First-principles data

According to PBEsol, RhCo (Pm$\bar{3}$m) (remark: doubtful) has a magnetization M of 1.51 Bohr magnetons per atom. According to PBEsol, Cr$_3$TaCN$_3$ (P3m1) (uniaxial strain ∥ [0001]: +0.8%) has an average strain perpendicular to the loading direction of -0.205 %. According to PET-OMat-S (machine-learned potential), PbZrO3 (Amm2) (at 1.5 GPa) has a softest optical mode frequency at q = 0 (negative if unstable) of -66.42 cm⁻¹. According to r2SCAN, Nb$_4$AlC$_3$ MAX phase has a cell length a of 3.142 Å, a unit cell dimension c of 24.26 Å, a volumetric mass density of 6.962 g/cm^3 and a mean nearest-neighbour (NN) spacing of 2.282 Å. As measured, it has a = 3.13, c = 24.121 Å (powder, X-ray diffraction) and a density of 7.09 g/cm³ (413 MAX phase, theoretical density from lattice parameters). According to r2SCAN, CrSn$_9$O$_{20}$ (C2/m) has a highest spin moment of any atom of 2.150 μ_B. At the PBE+D3(BJ) level, 1T-niobium diselenide (biaxial ε$_∥$ = -1%, (0001) plane) shows a softest optical mode frequency at q = 0 (negative if unstable) of 150.7 cm⁻¹. At the PET-OMAD-S (machine-learned potential) level, Au$_2$PbP$_2$ (Cmcm) (+1.5% (001) biaxial strain, out-of-plane dimension fixed) shows a strain energy per atom of 5.515 meV per atom and a direction-averaged in-plane stress σ$_{ip}$ (positive for tension) of 2.786 GPa. According to r2SCAN, lutetium nickel borocarbide (LuNi$_2$B$_2$C) (I4/mmm) (under 2 GPa) has a volume of 10.3 A^3/atom. According to PBEsol+D3(BJ), LiLaSn2O6 (Fm-3m) (remark: doubtful: it includes the strain energy of another functional's geometry) has an E$_{form}$ of -2.11 eV atom⁻¹. At the RPBE level, Fe$_2$Co$_3$Ni (Cm) shows a density of states at the Fermi energy of 0.917 states/eV per atom, a spin polarisation in the vicinity of the Fermi level of -66.99 % and a highest spin moment of any atom of 2.669 μ_B. According to MACE-MPA-0 (machine-learned potential), WVO4 (P21/c) has a softest optical mode frequency at q = 0 (negative if unstable) of 93.81 cm⁻¹. According to PBEsol, Al3PAs2 (Cmc21) (+3% uniaxial strain along [010]) has a cell length a of 11.75 Å, a b lattice parameter of 7.055 Å, a unit cell dimension c of 6.461 Å, a volumetric mass density of 3.245 g/cm^3, a mean nearest-neighbour (NN) spacing of 2.407 Å and a minimum first-shell coordination distance d$_{min}$ of P of 2.379 Å. At the PET-OMAD-S (machine-learned potential) level, YSi2 (P6/mmm) shows a K$_0$ of 86 GPa. At the r2SCAN level, a sheet of HfSeTe (+1.5% biaxial strain in its plane) shows a strain energy per atom of 4.694 meV per atom and a mean in-plane 2D stress (positive = tensile) of 1.135 N/m. According to LDA (VWN), CuNi (P$\bar{6}$m2) has an avg. Fermi velocity v$_F$ of 3.283 10⁵ m/s. According to revPBE+D3(BJ), AlB$_2$N$_2$P (Cm) has an average DOS within approximately ±0.2 eV of the Fermi level of 0.153 states/eV per atom.